{"formula": "InScN2", "sg": "P3m1, no. 156", "xc": "r²SCAN", "computed minimum direct band gap [eV]": 1.510}
{"formula": "Al3In2P5", "sg": "C2, no. 5", "xc": "HSEsol", "computed minimum direct band gap [eV]": 2.751}
{"formula": "HfO2 (hafnium oxide)", "sg": "Pbcn, no. 60", "xc": "TASK", "computed minimum direct band gap [eV]": 6.195, "measured": "HfO2 (monoclinic, P21/c): smallest direct gap = 5.61 eV (powder, 300 K, diffuse reflectance)"}
{"formula": "NaO2Br", "sg": "P2_1/c, no. 14", "xc": "HSE06", "computed minimum direct band gap [eV]": 3.784}
{"formula": "RbCsHCl", "sg": "R3m, no. 160", "case": "(11-20) slab, 6.8 Å thick film", "xc": "TASK", "remark": "doubtful: the result may have an error that comes from the set-up or the analysis", "computed minimum direct band gap [eV]": 3.587}
{"formula": "HgCd2SSe2", "sg": "Cmc2_1, no. 36", "case": "(100) slab, 12.8 Å thick film", "xc": "HISS+SOC", "computed minimum direct band gap [eV]": 2.098}
{"formula": "Ba2PN3", "sg": "P-1", "xc": "HISS+SOC", "computed minimum direct band gap [eV]": 3.583, "directionally averaged hole effective mass (harmonic mean) [mₑ]": 1.557}
{"formula": "pyrite-type SiN2", "case": "(110) slab, 9.4 Å thick film", "xc": "PBEsol", "computed minimum direct band gap [eV]": 0.727}
{"formula": "Ca2CdAsBi", "sg": "Cmc2_1, no. 36", "xc": "vdW-DF3-opt1", "computed minimum direct band gap [eV]": 0.240}
{"formula": "Lu2O2Se (lutetium oxyselenide)", "sg": "P-3m1, no. 164", "case": "(11-20) slab, 3.7 Å thick film", "xc": "HSE06", "computed minimum direct band gap [eV]": 3.147}
{"formula": "SnCdO2", "sg": "P2_1/m, no. 11", "xc": "HSE06", "computed minimum direct band gap [eV]": 1.971}
{"formula": "Mg3BN3 (magnesium boron nitride)", "sg": "P4/mmm, no. 123", "case": "(110) slab, 6.5 Å thick film", "xc": "HSE06", "computed minimum direct band gap [eV]": 2.164}
{"formula": "Al4InN5", "sg": "I-4, no. 82", "case": "(100) slab, 10.6 Å thick film", "xc": "HSE06", "computed minimum direct band gap [eV]": 2.059, "measured": "Al0.8In0.2N (alloy, P63mc): band gap = 4.44 eV (film, in the basal plane, 300 K, spectroscopic ellipsometry)"}
{"formula": "C2N2H5Cl", "sg": "Cmc2_1, no. 36", "case": "freestanding sheet, 1L nanosheet", "xc": "vdW-DF-cx", "computed minimum direct band gap [eV]": 4.890}
{"formula": "PbF3", "sg": "Fm-3m, no. 225", "xc": "PBEsol", "computed minimum direct band gap [eV]": 2.401}
{"formula": "KTaO3 (potassium tantalate)", "sg": "R-3, no. 148", "case": "(11-20) slab, 10.9 Å thick film", "xc": "HISS", "computed minimum direct band gap [eV]": 6.805, "measured": "bulk KTaO3 (Pm-3m): smallest direct gap = 4.35 eV (single crystal, spectroscopic ellipsometry)"}
{"formula": "Zr3Se4Te2", "sg": "C2/m, no. 12", "case": "freestanding sheet, 2-layer", "xc": "HSE06+D3(BJ)", "computed minimum direct band gap [eV]": 0.641}
{"formula": "ZnAlAsS", "sg": "R3m", "case": "(11-20) surface, 5.9 Å film", "xc": "HISS", "computed minimum direct band gap [eV]": 2.143}
{"formula": "Hg2CdSe2Te", "sg": "Cmc2_1, no. 36", "case": "(110) slab, 13.2 Å thick film", "xc": "HSE06", "computed minimum direct band gap [eV]": 1.317}
{"formula": "ZnCdMg2Se4", "sg": "I-42m, no. 121", "case": "(100) slab, 5.9 Å thick film", "xc": "HISS", "computed minimum direct band gap [eV]": 1.985}
{"formula": "CsK2CdF5", "sg": "Immm", "xc": "r²SCAN", "computed minimum direct band gap [eV]": 5.373}
{"formula": "InHg2RbTe4", "sg": "I222, no. 23", "xc": "HSE06", "computed minimum direct band gap [eV]": 2.143}
{"formula": "Li2SnF6 (lithium hexafluorostannate)", "sg": "P4_2/mnm, no. 136", "case": "(001) slab, 13.8 Å thick film", "xc": "MS-PBEl", "computed minimum direct band gap [eV]": 6.056}
{"formula": "AgAlO2 (silver aluminate)", "sg": "P6_3/mmc, no. 194", "case": "(10-10) slab, 12.5 Å thick film", "xc": "HSE06", "computed minimum direct band gap [eV]": 3.363}